Relaxed structures from a DFT study of Pd on As's site in As2Se3 (C2/m)

They can include metastable forms and reference structures, such as a clean host or a free molecule. Learned potentials proposed many of the starting structures, and made any amorphous part.

A periodic cell (19 As, 1 Pd and 30 Se atoms, charge -1), relaxed in DD-RSH-CAM:
50
Lattice="-0.8078 0 9.4708 6.8407 -9.333 0.0162 6.8407 9.333 0.0162" pbc="T T T"
Se 5.021 -5.518 0.211
Se 4.897 -1.892 0.242
Se 11.954 0.001 0.194
Se 4.897 1.896 0.242
Se 5.021 5.524 0.21
As 9.423 -3.729 1.291
As 9.423 3.733 1.292
As 9.589 0.001 1.383
As 2.665 -1.734 1.588
As 2.666 1.736 1.59
Se 7.205 -3.715 2.722
Se 7.299 0.002 2.676
Se 7.203 3.718 2.722
Se 3.935 0.002 2.826
Se 7.266 -7.641 3.122
Se 7.265 7.644 3.122
Se 3.499 -3.711 3.214
Se 10.416 -1.863 3.209
Se 10.414 1.867 3.212
Se 3.5 3.713 3.215
As 8.212 -1.881 4.11
As 8.21 1.884 4.11
As 8.152 -5.621 4.235
As 8.151 5.624 4.235
Pd 1.45 0.001 4.644
As 4.732 -5.57 5.346
As 4.635 -1.825 5.312
As 4.63 1.828 5.31
As 4.731 5.572 5.344
As 11.651 0.003 5.389
Se 2.33 -1.796 6.133
Se 2.327 1.799 6.134
Se 9.358 -3.674 6.216
Se 9.359 3.678 6.219
Se 9.437 0.002 6.319
Se 5.649 -3.625 6.637
Se 5.647 3.628 6.634
Se 5.725 -7.424 6.744
Se 5.609 0.003 6.678
Se 5.723 7.429 6.743
As 10.201 -1.842 8.16
As 10.199 1.844 8.161
As 3.197 -3.759 8.265
As 3.175 0 8.308
As 3.196 3.76 8.267
Se 7.76 -5.482 9.241
Se 7.76 5.484 9.241
Se 7.857 -1.817 9.253
Se 0.926 0.001 9.331
Se 7.859 1.82 9.25

A periodic cell (19 As, 1 Pd and 30 Se atoms, charge -3), relaxed in DD-RSH-CAM with forces of up to 0.12 eV/Å left:
50
Lattice="-0.8078 0 9.4708 6.8407 -9.333 0.0162 6.8407 9.333 0.0162" pbc="T T T"
Se 12.056 0.003 0.184
Se 5.139 -5.455 0.301
Se 5.138 5.463 0.3
Se 4.876 -1.812 0.418
Se 4.875 1.819 0.417
As 9.706 -3.751 1.212
As 9.788 0.003 1.206
As 9.707 3.758 1.217
As 2.564 -1.795 1.495
As 2.564 1.802 1.496
Se 6.895 -7.085 2.736
Se 6.897 7.091 2.738
Se 7.217 -3.542 2.85
Se 7.339 0.002 2.811
Se 7.219 3.55 2.85
Se 2.984 0.005 3.177
Se 3.442 -3.646 3.274
Se 10.588 -1.901 3.304
Se 10.586 1.904 3.307
Se 3.442 3.651 3.276
Pd 0.398 0.004 3.673
As 8.02 -5.492 4.123
As 8.021 5.498 4.127
As 8.331 -1.802 4.177
As 8.329 1.806 4.177
As 11.964 0.004 4.816
As 4.88 -5.572 5.349
As 4.882 5.576 5.346
As 4.697 -1.827 5.473
As 4.694 1.831 5.471
Se 9.51 -3.724 6.295
Se 9.507 3.729 6.299
Se 2.472 -1.85 6.357
Se 2.469 1.855 6.359
Se 9.294 0.002 6.505
Se 5.81 -7.475 6.578
Se 5.812 7.479 6.577
Se 5.783 -3.618 6.755
Se 5.783 3.622 6.751
Se 5.647 0.004 6.871
As 10.33 -1.754 7.934
As 10.326 1.759 7.934
As 3.358 -3.678 8.243
As 3.356 3.682 8.24
As 3.183 0.001 8.256
Se 7.894 -5.414 9.144
Se 7.894 5.417 9.149
Se 8.043 -1.829 9.234
Se 8.043 1.834 9.236
Se 0.885 0.001 9.252

A periodic cell (19 As, 1 Pd and 30 Se atoms, charge -2, net moment 1 μB), relaxed in DD-RSH-CAM:
50
Lattice="-0.8078 0 9.4708 6.8407 -9.333 0.0162 6.8407 9.333 0.0162" pbc="T T T"
Se 12.104 0.002 0.21
Se 5.121 5.52 0.248
Se 5.122 -5.508 0.251
Se 4.882 -1.82 0.444
Se 4.878 1.826 0.442
As 9.668 -3.753 1.202
As 9.798 0.004 1.177
As 9.669 3.761 1.207
As 2.522 -1.809 1.539
As 2.524 1.815 1.54
Se 6.902 -7.054 2.706
Se 7.306 0.002 2.745
Se 6.902 7.062 2.707
Se 7.197 -3.535 2.776
Se 7.2 3.542 2.778
Se 3.423 -3.687 3.238
Se 3.425 3.691 3.238
Se 2.877 0.004 3.274
Se 10.508 -1.887 3.392
Se 10.507 1.891 3.391
Pd 0.346 0.005 3.61
As 8.002 -5.456 4.099
As 8 5.464 4.102
As 8.225 -1.795 4.159
As 8.225 1.797 4.161
As 11.709 0.003 5.106
As 4.85 -5.531 5.333
As 4.851 5.535 5.334
As 4.739 -1.803 5.471
As 4.737 1.808 5.47
Se 9.514 -3.743 6.341
Se 2.502 -1.857 6.344
Se 9.591 0.004 6.33
Se 2.501 1.862 6.346
Se 9.513 3.748 6.344
Se 5.848 -7.391 6.612
Se 5.853 7.397 6.611
Se 5.786 -3.602 6.743
Se 5.79 3.604 6.74
Se 5.707 0.004 6.86
As 10.454 -1.897 8.051
As 10.45 1.901 8.053
As 3.324 -3.619 8.176
As 3.324 3.623 8.171
As 3.217 -0.001 8.362
Se 7.886 -5.441 9.152
Se 8.085 -1.792 9.176
Se 8.081 1.796 9.175
Se 7.885 5.444 9.156
Se 0.904 0.001 9.283

A periodic cell (19 As, 1 Pd and 30 Se atoms, net moment 1 μB), relaxed in DD-RSH-CAM:
50
Lattice="-0.8078 0 9.4708 6.8407 -9.333 0.0162 6.8407 9.333 0.0162" pbc="T T T"
Se 5.006 -5.513 0.236
Se 5.006 5.519 0.235
Se 4.935 -1.857 0.284
Se 11.864 0.001 0.254
Se 4.936 1.862 0.283
As 9.457 -3.738 1.335
As 9.544 0.001 1.329
As 9.456 3.742 1.337
As 2.653 -1.792 1.503
As 2.655 1.794 1.504
Se 7.167 -3.759 2.714
Se 7.17 0.001 2.67
Se 7.164 3.762 2.714
Se 3.688 0.001 2.997
Se 7.263 -7.633 3.095
Se 7.26 7.636 3.096
Se 3.492 -3.726 3.195
Se 10.317 -1.85 3.21
Se 10.315 1.853 3.212
Se 3.496 3.729 3.195
As 8.094 -1.872 4.066
As 8.091 1.874 4.065
As 8.145 -5.612 4.205
As 8.142 5.616 4.206
Pd 1.573 0.002 4.564
As 4.782 -1.839 5.341
As 4.777 1.843 5.34
As 4.748 -5.592 5.367
As 11.611 0.003 5.39
As 4.746 5.595 5.365
Se 2.459 -1.803 6.086
Se 2.456 1.807 6.088
Se 9.373 -3.685 6.258
Se 9.402 0.003 6.331
Se 9.375 3.689 6.261
Se 5.743 -7.454 6.727
Se 5.691 -3.662 6.69
Se 5.705 0.002 6.726
Se 5.689 3.666 6.687
Se 5.741 7.459 6.726
As 10.156 -1.849 8.153
As 10.156 1.851 8.154
As 3.216 -3.757 8.266
As 3.233 0 8.305
As 3.216 3.756 8.269
Se 7.853 -1.856 9.21
Se 7.854 1.857 9.209
Se 7.79 -5.526 9.258
Se 0.953 0.001 9.288
Se 7.789 5.527 9.256

A periodic cell (20 As and 30 Se atoms), relaxed in HSE06:
50
Lattice="-0.8078 0 9.4708 6.8407 -9.333 0.0162 6.8407 9.333 0.0162" pbc="T T T"
Se 5.096 1.965 0.144
Se 5.065 -1.817 0.261
Se 4.966 5.635 0.29
Se 4.988 -5.646 0.375
Se 11.764 -0.039 0.369
As 2.792 -1.9 1.142
As 2.736 1.956 1.206
As 9.495 -3.802 1.304
As 9.548 3.68 1.375
As 9.396 -0.065 1.459
Se 7.047 3.804 2.682
Se 7.233 -7.543 2.769
Se 7.065 0.04 2.783
Se 7.151 7.542 2.765
Se 7.146 -3.775 2.905
Se 3.444 -3.75 3.195
Se 10.299 -1.807 3.178
Se 10.192 1.902 3.207
Se 3.527 3.741 3.155
Se 3.589 -0.05 3.39
As 7.934 1.911 4.05
As 8.045 5.626 4.035
As 8.185 -5.648 4.142
As 1.272 -0.013 4.163
As 8.213 -2.007 4.286
As 4.603 1.536 5.063
As 4.8 -2.011 5.355
As 4.848 5.698 5.408
As 4.851 -5.644 5.456
As 11.648 0.054 5.478
Se 9.392 -3.656 6.109
Se 2.609 -1.934 6.338
Se 9.405 0.074 6.323
Se 2.575 1.833 6.251
Se 9.467 3.756 6.382
Se 5.772 -0.099 6.542
Se 5.799 -7.465 6.821
Se 5.822 -3.809 6.783
Se 5.685 3.915 6.812
Se 5.724 7.552 6.811
As 3.375 -3.824 8.136
As 3.391 -0.041 8.055
As 3.578 3.743 8.098
As 10.102 -1.791 8.269
As 10.123 1.839 8.283
Se 1.122 0.021 9.09
Se 7.834 1.905 9.209
Se 7.927 5.67 9.178
Se 7.791 -5.638 9.308
Se 7.795 -1.88 9.253

A periodic cell (19 As, 1 Pd and 30 Se atoms, charge +1), relaxed in DD-RSH-CAM:
50
Lattice="-0.8078 0 9.4708 6.8407 -9.333 0.0162 6.8407 9.333 0.0162" pbc="T T T"
Se 5.047 1.824 0.125
Se 5.049 -1.783 0.2
Se 4.951 -5.423 0.32
Se 11.645 -0.039 0.385
Se 4.899 5.442 0.364
As 9.328 0.051 1.078
As 2.488 -1.781 1.396
As 2.451 1.788 1.394
As 9.483 -3.882 1.509
As 9.485 3.86 1.476
Se 6.988 0.074 2.683
Se 7.038 3.858 2.731
Se 7.268 -7.683 2.981
Se 7.082 -3.84 2.994
Se 7.252 7.595 2.976
Se 3.434 -3.807 3.226
Se 10.251 -1.879 3.208
Se 4.665 0.11 3.234
Se 10.106 1.846 3.197
Se 3.443 3.761 3.195
As 7.888 1.97 4.057
As 8.072 5.618 4.209
As 8.125 -5.715 4.271
As 8.236 -2.19 4.409
Pd 1.564 -0.054 4.408
As 4.921 -1.823 5.247
As 4.918 1.693 5.217
As 11.665 0.052 5.345
As 4.764 5.672 5.349
As 4.788 -5.609 5.41
Se 2.591 1.689 5.829
Se 2.578 -1.797 5.858
Se 9.303 -3.682 6.177
Se 9.39 3.672 6.327
Se 9.45 0.032 6.354
Se 5.77 7.533 6.637
Se 5.798 -7.459 6.709
Se 5.736 -0.062 6.77
Se 5.632 -3.784 6.859
Se 5.571 3.962 6.903
As 10.065 -1.765 8.147
As 10.091 1.958 8.095
As 3.385 -0.014 8.195
As 3.374 -3.668 8.258
As 3.413 3.691 8.263
Se 7.826 1.939 9.042
Se 7.803 -1.859 9.056
Se 0.874 -0.021 9.275
Se 7.756 5.797 9.433
Se 7.702 -5.788 9.473
